ZnC3O3N5H5 (Cc): calculated and measured properties

### Volume
| source | value | notes |
|---|---|---|
| r2SCAN+rVV10 | 9.39 Å³/atom | calculated |
| measured | 9.62 Å³/atom | 296 K, diffraction |